* B19 TiPd (Pmma): HSE06 average volume per atom 16 Å³ per atom; vs lab value: TiPd (Pm-3m): volume = 16.08 Å³/atom (diffraction)
* SrMgSnSe$_{4}$ (Fdd2): PBE+D3 average volume per atom 28 Å³ per atom; vs lab value: volume = 28.47 Å³/atom (293 K, diffraction)
* In2Te3 (Imm2): PBE+D3 average volume per atom 35 Å³ per atom; vs lab value: In2Te3 (F-43m): volume = 35.18 Å³/atom (diffraction)
* LiAlSi$_{2}$O$_{6}$ (C2/c): r2SCAN+rVV10 average volume per atom 10 Å³ per atom; vs lab value: volume = 9.73 Å³/atom (293 K, diffraction)
* half-Heusler HfCoSb (F-43m): optB86b-vdW average volume per atom 18 Å³ per atom
* CsCl-type TmAu (Pm-3m): B3LYP average volume per atom 23 Å³ per atom; vs lab value: volume = 21.73 Å³/atom (diffraction)
* caesium silver antimony chloride double perovskite: rev-vdW-DF2 average volume per atom 30 Å³ per atom; vs lab value: volume = 30.32 Å³/atom (213 K, diffraction)
* Mn$_{3}$B$_{4}$ (Immm): rev-vdW-DF2 average volume per atom 8 Å³ per atom; vs lab value: volume = 8.24 Å³/atom (diffraction)